{"compound": "Zn2As2O7 (zinc pyroarsenate)", "space_group": "C2/m", "method": "r2SCAN", "volume [Å³ per atom]": 11.9, "experiment": "Zn2As2O7 (C2/c): volume 12.13 Å³/atom (240 K, diffraction)"}